Calculated properties

At the PBEsol level, B2 InPd (remark: without LO-TO splitting) shows a highest Γ-point phonon frequency of 145 cm⁻¹.
According to PBEsol, IrO2 (space group P42/mnm) (at 6 GPa) has a cell parameter a of 4.435 Å, a c lattice constant of 3.144 Å, a density of 12.04 g/cm³, an average nearest-neighbor distance of 1.939 Å, a minimum distance from O to its nearest neighbors of 1.939 Å and a longest O bond length in the first coordination shell of 1.976 Å. When IrO2 (P42/mnm) at ambient pressure is measured, a = 4.517, c = 3.159 Å (powder, from Ir-Ir distances fitted to Ir L3-edge EXAFS). When IrO2 (tetragonal, P42/mnm) at ambient pressure is measured, the density is 11.7 g/cm³ (298 K).
According to PBEsol, the barium magnesium tungsten selenide Ba2MgWSe6 (space group Fm-3m) has a bulk modulus K of 57 GPa.
According to PBEsol, rock salt RbF (space group Fm-3m) (remark: without LO-TO splitting) has a highest Γ-point phonon frequency of 150 cm⁻¹. Experimentally, it has a highest zone-centre phonon of 156 cm⁻¹ (far-infrared reflection).
At the PBEsol level, the gallium antimonide GaSb (pressure: 2 GPa) shows a cell parameter a of 6.037 Å, a density of 5.780 g/cm³, an average nearest-neighbor distance of 2.614 Å, a minimum distance from Ga to its nearest neighbors of 2.614 Å, a longest Ga bond length in the first coordination shell of 2.614 Å and a volume change of -3.408 %. In experiments on GaSb (zincblende, F-43m) at ambient pressure, a = 6.096 Å (298 K) and the density is 5.62 g/cm³.
According to EAM (force field), Ag (pressure: 5 GPa) has a volume per atom of 16.4 Å³/atom. As measured, Ag (Fm-3m) at ambient pressure has a volume of 17.06 Å³/atom (diffraction).
At the PBE level, rock-salt CaTe (space group Fm-3m) (at 0.5 GPa) shows a hole effective mass mh* harmonically averaged over directions of 0.311 m₀.
At the HSE06@PBE level, AlPO4 (space group I-4) (pressure: 12 GPa) shows a calculated bandgap of 8.16 eV. When AlPO4 (phase not stated) at ambient pressure is measured, the optical gap is 8.1 eV.
At the SevenNet-l3i5 (machine-learned potential) level, the calcium gallium oxide CaGaO (space group P4/nmm) shows an enthalpy of formation of -1.79 eV/atom.
At the PET-OMAD-S (machine-learned potential) level, C54 TiSi2 (remark: without LO-TO splitting) shows a highest Γ-point phonon frequency of 426 cm⁻¹.
At the PBEsol level, antifluorite K2Te (uniaxial strain ε = +1% along [001]) (remark: doubtful) shows a hole effective mass mh* harmonically averaged over directions of 6.177 m₀.
According to PBEsol, β-Li3Sb has a volume per atom of 17.1 Å³/atom. As measured, it has a volume of 17.75 Å³/atom (diffraction).
At the PBEsol level, ordered Mg0.5Zn0.5O (space group P-6m2) (-1% equibiaxial strain in (0001)) shows a calculated bandgap of 1.25 eV. Experiment gives Mg0.5Zn0.5O (alloy) a band gap of 4.5 eV (film, metastable solid solution).
According to PBEsol, LiBSiO4 (space group I-4) (+0.8% equibiaxial strain in (001)) has a volume per atom of 9.6 Å³/atom. In experiments on unstrained LiBSiO4 (I-4), the volume is 9.29 Å³/atom (diffraction).
At the r2SCAN level, the barium silicide BaSi (space group Cmcm) shows an average DOS within approximately ±0.2 eV of the Fermi level of 0.227 states/eV per atom, an intraband plasma frequency ωp (isotropic average) of 1.624 eV and a direction-averaged ρλ of 80.17 10⁻¹⁶ Ω m².
At the PBE+D3(BJ) level, GaAl2P2As (space group I-4m2) shows an enthalpy of formation of -0.50 eV/atom.
According to LDA, Y2C electride has a volume per atom of 21.6 Å³/atom. Experiment gives it a volume of 22.71 Å³/atom (diffraction).
At the PET-OMAD-S (machine-learned potential) level, B2 AlCo (space group Pm-3m) (pressure: 3 GPa) (remark: without LO-TO splitting) shows a highest Γ-point phonon frequency of 346 cm⁻¹.
According to PBE, ordered Zr0.75Ti0.25NiSn (space group P-43m) has a calculated bandgap of 0.48 eV.
At the PET-OMAD-S (machine-learned potential) level, zinc blende BN (pressure: 10 GPa) shows a bulk modulus K of 404 GPa. Experimentally, BN (zinc blende, F-43m) at ambient pressure has a bulk modulus of 400 GPa (300 K, adiabatic, derived from elastic constants).
According to PET-OMat-S+D3(BJ) (machine-learned potential), the zinc selenide ZnSe (+1% equibiaxial strain in (001)) has an elastic strain energy of 1.023 meV per atom and a mean in-plane stress σ∥ (positive = tensile) of 0.724 GPa.
At the LDA level, fluorite-type PtGa2 (space group Fm-3m) (+1% biaxial strain in the (110) plane) shows an average DOS within approximately ±0.2 eV of the Fermi level of 0.377 states/eV per atom, an average vF of 10.47 10⁵ m/s and a mean in-plane stress σ∥ (positive = tensile) of 0.985 GPa.
According to PET-OMAD-S (machine-learned potential), the calcium chloride CaCl2 (space group Fm-3m) (remark: without LO-TO splitting) has a highest Γ-point phonon frequency of 192 cm⁻¹.
At the PBEsol level, cubic BAs (space group F-43m) (-1.2% equibiaxial strain in (110)) shows a Hill shear modulus of 131.7 GPa, a Young's modulus (Voigt–Reuss–Hill average) of 307.0 GPa, an elastic strain energy of 4.586 meV per atom, a mean in-plane stress σ∥ (positive = tensile) of -4.469 GPa and a Voigt-Reuss-Hill Poisson ratio ν_VRH of 0.166. Experiment gives unstrained BAs (cubic, F-43m) a Young's modulus of 388 GPa (single crystal) and a Poisson's ratio of 0.22. Experiment gives unstrained BAs (zinc blende, F-43m) a shear modulus of 128 GPa (single crystal, from measured elastic constants).
According to SevenNet-l3i5 (machine-learned potential), rock salt ScN (+1.5% equibiaxial strain in (001)) (remark: without LO-TO splitting) has a highest Γ-point phonon frequency of 323 cm⁻¹. Experiment gives ScN (Fm-3m) a highest zone-centre phonon of 340.7 cm⁻¹ (film, spectroscopic ellipsometry).
At the RPBE level, Mg5Cd intermetallic (space group P-62m) shows a calculated bandgap of 0.00 eV.
According to PET-OMat-S (machine-learned potential), double perovskite WZnBa2O6 (pressure: 4 GPa) has a volume per atom of 13.6 Å³/atom. In the lab, WZnBa2O6 (Fm-3m) at ambient pressure shows a volume of 13.37 Å³/atom (diffraction).
At the PBEsol level, MgZnSe2 (space group P3m1) (+2% biaxial strain in the (0001) plane) shows a min. optical phonon freq. at Γ (imag. as negative) of 50.22 cm⁻¹, a lattice thermal conductivity (κxx + κyy + κzz)/3 at 300 K of 9.421 W/m·K, a κ_lat ⊥ c at 300 K of 9.975 W/m·K, a c-axis lattice thermal conductivity at 300 K of 8.315 W/m·K and a directionally averaged lattice thermal conductivity at 300 K without isotope scattering of 9.915 W/m·K.
At the PBE+D4 level, ordered Na0.25Li0.75Cl (space group Pm-3m) shows a volume per atom of 18.4 Å³/atom.
At the PBEsol level, Ta7W intermetallic (space group Im-3m) shows an average DOS within approximately ±0.4 eV of the Fermi level of 1.151 states/eV per atom, a Hill shear modulus of 71.34 GPa, a Young's modulus (Voigt–Reuss–Hill average) of 193.2 GPa, a C11 of 307.3 GPa, a C12 of 176.7 GPa and a C44 of 75.64 GPa.
According to PBE, Ru2RhPt (space group P4mm) has a volume per atom of 14.2 Å³/atom.
According to PBE+D3, MgO (space group Fm-3m) (+2% biaxial strain in the (110) plane, other dimensions held) (remark: doubtful) has an elastic strain energy of 8.964 meV per atom and a mean in-plane stress σ∥ (positive = tensile) of 7.354 GPa.